BaHfP2O8 in C2/m, S substituting for O (site 3 of 3), 1 in 32 by r2SCANh -> theoretical largest spacing between adjacent energy levels near the Fermi level 5.592 eV, theoretical E_gap (HOMO-LUMO) 5.592 eV
Ag₂BC₁₁F₁₀ in Cm, No. 8, closely spaced impurity pair by HSE06+D3(BJ) -> theoretical largest spacing between adjacent energy levels near the Fermi level 2.190 eV, theoretical E_gap (HOMO-LUMO) 1.966 eV
Cd₅PbS₃Te₃ in Cm, No. 8 by GW (G0W0 from PBEsol) -> theoretical largest spacing between adjacent energy levels near the Fermi level 1.527 eV, theoretical E_gap (HOMO-LUMO) 1.527 eV
As₅Ga₆P in P31m, No. 157, S incorporated on the As sublattice (site 2 of 2), 1 of 15 replaced by PBEsol -> theoretical largest spacing between adjacent energy levels near the Fermi level 0.444 eV, theoretical E_gap (HOMO-LUMO) 0.000 eV
Mg2AgO6I in R3 by r2SCANh -> theoretical largest spacing between adjacent energy levels near the Fermi level 2.195 eV, theoretical E_gap (HOMO-LUMO) 1.975 eV
BaO₆PbZr₂ in Cm, No. 8 by DD-r2SCANH -> theoretical largest spacing between adjacent energy levels near the Fermi level 5.649 eV, theoretical E_gap (HOMO-LUMO) 5.649 eV
calciotantite (CaO₁₁Ta₄), Zr incorporated on the Ta sublattice (site 2 of 2), 1 of 8 replaced by HSE06 -> theoretical largest spacing between adjacent energy levels near the Fermi level 2.965 eV, theoretical E_gap (HOMO-LUMO) 1.968 eV, total magnetization of the cell 1 μ_B, highest spin magnetic moment among all atomic sites 0.442 μ_B [experiment: undoped CaO11Ta4 (P6322): band gap 4.5 eV (optical transmission)]
platinum monosulfide in P4₂/m, No. 84 by MN12-SX -> theoretical largest spacing between adjacent energy levels near the Fermi level 1.528 eV, theoretical E_gap (HOMO-LUMO) 1.528 eV [experiment: PtS (P42/mmc): optical gap 0.8 eV (300 K, direct)]
Zn3Ta2O8 in C2/c, Ca substituting for Zn (site 2 of 2), 1 in 6 by mBJ -> theoretical largest spacing between adjacent energy levels near the Fermi level 5.240 eV, theoretical E_gap (HOMO-LUMO) 5.240 eV [experiment: undoped Zn3Ta2O8 (C2/c): band gap 4.5 eV (powder, UV-Vis diffuse reflectance)]
Pb₅S₃Se₃Sn in P3m1, No. 156 by M06-SX -> theoretical largest spacing between adjacent energy levels near the Fermi level 0.714 eV, theoretical E_gap (HOMO-LUMO) 0.714 eV
Ga₃In₄N₈Sc in Cm, No. 8 by PBEsol -> theoretical largest spacing between adjacent energy levels near the Fermi level 0.678 eV, theoretical E_gap (HOMO-LUMO) 0.678 eV
lanthanum(III) tungstate in C2/c, No. 15, Cr incorporated on the W sublattice (4-fold site), 1 of 6 replaced by HSEsol -> theoretical largest spacing between adjacent energy levels near the Fermi level 4.312 eV, theoretical E_gap (HOMO-LUMO) 4.312 eV
reidite (zirconium orthosilicate), Ag incorporated on the Si sublattice, 1 of 4 replaced by LDA -> theoretical largest spacing between adjacent energy levels near the Fermi level 2.988 eV, theoretical E_gap (HOMO-LUMO) 0.160 eV [experiment: undoped ZrSiO4 (I41/amd): band gap 7.1 eV (estimate from synchrotron-excited luminescence spectra)]
MoS₃SeW in Imm2, No. 44, Bi incorporated on the Mo sublattice (site 1 of 2), 1 of 4 replaced by HSE06+D3(BJ) (remark: doubtful: the moment doesn't fit the electron count, so bands are partly filled on this k-mesh) -> theoretical largest spacing between adjacent energy levels near the Fermi level 0.324 eV, theoretical E_gap (HOMO-LUMO) 0.000 eV, total magnetization of the cell 0.500 μ_B, highest spin magnetic moment among all atomic sites 0.309 μ_B
AlBrI₂ in Cm, No. 8 by r2SCAN+D4 -> theoretical largest spacing between adjacent energy levels near the Fermi level 2.884 eV, theoretical E_gap (HOMO-LUMO) 2.884 eV
stishovite (silicon dioxide) by mBJ -> theoretical largest spacing between adjacent energy levels near the Fermi level 7.007 eV, theoretical E_gap (HOMO-LUMO) 7.007 eV [experiment: optical gap 8.75 eV (single crystal, 290 K, optical absorption threshold)]
H₄Li₃Rh in Cmcm, No. 63, neutral H vacancy defect (site 2 of 2), supercell of 48 atoms by HSE06 -> theoretical largest spacing between adjacent energy levels near the Fermi level 0.915 eV, theoretical E_gap (HOMO-LUMO) 0.915 eV, total magnetization of the cell 1 μ_B
calcium carbonate-IIIb by HSE06 -> theoretical largest spacing between adjacent energy levels near the Fermi level 7.101 eV, theoretical E_gap (HOMO-LUMO) 7.101 eV
yttrium sesquiselenide in C2/m, No. 12, neutral Y vacancy defect (site 1 of 3), supercell of 30 atoms by HSE06 -> theoretical largest spacing between adjacent energy levels near the Fermi level 2.089 eV, theoretical E_gap (HOMO-LUMO) 0.000 eV
Cd₅S₆Zn in Pm, No. 6 by r2SCAN -> theoretical largest spacing between adjacent energy levels near the Fermi level 1.620 eV, theoretical E_gap (HOMO-LUMO) 1.620 eV
CdHgMg₂Te₄ in I-4, No. 82, Sb incorporated on the Te sublattice, 1 of 16 replaced by HSE06 -> theoretical largest spacing between adjacent energy levels near the Fermi level 1.317 eV, theoretical E_gap (HOMO-LUMO) 0.000 eV
Ba₃HfO₉Ti₂ in Amm2, No. 38, N incorporated on the O sublattice (next to 2 Ti), dopant: N, 5.56% by PBEsol -> theoretical largest spacing between adjacent energy levels near the Fermi level 1.616 eV, theoretical E_gap (HOMO-LUMO) 0.000 eV
lithium niobite in R3m, No. 160, Ta incorporated on the Nb sublattice, 1 of 13 replaced by PBEsol -> theoretical largest spacing between adjacent energy levels near the Fermi level 1.682 eV, theoretical E_gap (HOMO-LUMO) 1.682 eV
ordered Cd₀.₇₅Zn₀.₂₅Se in Pm, No. 6, Au incorporated on the Cd sublattice (site 1 of 3), 1 of 12 replaced by HSE06 -> theoretical largest spacing between adjacent energy levels near the Fermi level 1.187 eV, theoretical E_gap (HOMO-LUMO) 0.000 eV